## bcc W(111) surface, 10.9 Å thick film
DFT (PBE) results
remark: doubtful: it includes the strain energy of another functional's geometry
surface energy: 3.62 J/m2
experimental value: W (Im-3m): mean surface energy 2.8 J/m² (crystal-vapor)

## TaC, (001) surface slab, around 11 angstroms thick, outermost tantalum swapped out for vanadium
DFT (PBEsol) results
density of states within about 0.2 eV of the Fermi level: 0.455 states/eV per atom

## rhombohedral Mn₂SbPSe₆ (space group R3), isolated sheet, 2 ML
r2SCAN meta-GGA results
computed band gap: 0.00 eV

## zinc-blende SiGe (space group F-43m), (110) surface, 7.8 Å film, hydrogen-capped
PET-OMAD-S (machine-learned potential) results
surface energy relative to the bulk and H2 molecules: 0.227 J/m²

## ZrTi3VN5 (space group I4mm)
MACE-MPA-0 (machine-learned potential) results
bulk modulus: 248 GPa

## monoclinic CdZnP₂S₆ (space group C2)
SevenNet-0+D3(BJ) (machine-learned potential) results
volume: 20.4 Å³/atom

## trigonal InGaAlAs₃ (space group P3m1)
DFT (PBE) results
remark: without LO-TO splitting
top optical phonon: 344 cm-1

## rhombohedral PbSnSTe (space group R3m), neutral V_Pb, 28-site supercell
DFT (PBE) results
computed widest gap near the Fermi level: 0.373 eV
computed gap between filled and empty levels: 0.000 eV

## rhombohedral AlGaF₆ (space group R3̄)
DFT (PBE) results
density: 3.645 g/cm³
mean distance to the nearest neighbour: 1.839 Å
lattice constant a: 5.068 Å
lattice constant c: 12.95 Å
mean distance from Ga to its 6 nearest neighbours: 1.919 Å
mean distance from Al to its 6 nearest neighbours: 1.828 Å

## t-HfO₂, Lu_Hf, on 1 of 8 sublattice sites
DFT (PBE) results
remark: doubtful
lattice constant c: 5.210 Å
mean distance from the doped site to its 4 nearest neighbours: 2.249 Å
change in volume per atom: 1.660 %

## ilmenite-type LiNbO₃(0001) surface (space group R3̄), 4.7 Å thick film
optB88-vdW results
computed smallest direct gap: 4.017 eV
experimental value: bulk LiNbO3 (R3c): smallest direct gap 4.12 eV (optical absorption)

## SrPd2As2 (space group I4/mmm), Ag substituting for Pd, 25% Ag
r2SCAN meta-GGA results
density of states within about 0.4 eV of the Fermi level: 0.340 states/eV per atom